Simulation summary

- Zn26PbO27 (F-43m): hybrid DFT (HSE06) V/N 12 A^3/atom
- YScAl (Cmcm): DFT (r2SCAN) V/N 24 A^3/atom
- Cu8MgBe15Ga8Te32 (P-4): HSEsol V/N 25 A^3/atom
- SnLa3Si (I4/mcm): r2SCAN+rVV10 V/N 30 A^3/atom
- stannite-type copper magnesium tin sulfide: DFT (r2SCAN) V/N 21 A^3/atom
- ScHgCsTe3 (Cmcm): r2SCAN+rVV10 V/N 35 A^3/atom
- Pr2GeS (P4/mmm): DFT (r2SCAN) V/N 27 A^3/atom
- BiIn2 (P6_3/mmc): DFT-PBEsol V/N 28 A^3/atom
- Ca4TbO(BO3)3 (terbium calcium oxyborate) (Cm): DFT (r2SCAN) V/N 12 A^3/atom
- Pt17WO36 (P-3m1): optB86b-vdW V/N 12 A^3/atom
- BeZn3O4 (I-42m): r2SCAN+rVV10 V/N 10 A^3/atom
- Ag3SbTe3 (Pnma): r2SCAN+rVV10 V/N 29 A^3/atom
- AlFe2CrB4 (Pmmm): DFT (r2SCAN) V/N 9 A^3/atom
- V2AuS4 (Cm): r2SCAN+rVV10 V/N 17 A^3/atom
- Ti2MgO4 (I4_1/a): r2SCAN+U V/N 11 A^3/atom
- FeNaK2O3 (C2/m): DFT (r2SCAN) V/N 16 A^3/atom
- MnTe2O5 (P4_2/nbc): r2SCAN+U V/N 16 A^3/atom; vs measured: volume = 15.58 Å³/atom (diffraction)
- BeZnGe2N4 (Pc): DFT (r2SCAN) V/N 10 A^3/atom
- Mn3TeO6 (manganese orthotellurate) (R-3): r2SCAN+U V/N 12 A^3/atom; vs measured: volume = 12.11 Å³/atom (293 K, diffraction)
- W3Ta13 (Pm-3m): DFT (r2SCAN) V/N 18 A^3/atom
- Cu2Ti3O (P4_132): DFT-PBEsol V/N 12 A^3/atom
- gamma-Ni31Si12: DFT (r2SCAN) V/N 11 A^3/atom; vs measured: volume = 11.01 Å³/atom (diffraction)
- Co5SiB2 (I4/mcm): DFT (r2SCAN) V/N 9 A^3/atom
- Ga3Ru4W (R-3m): DFT (r2SCAN) V/N 14 A^3/atom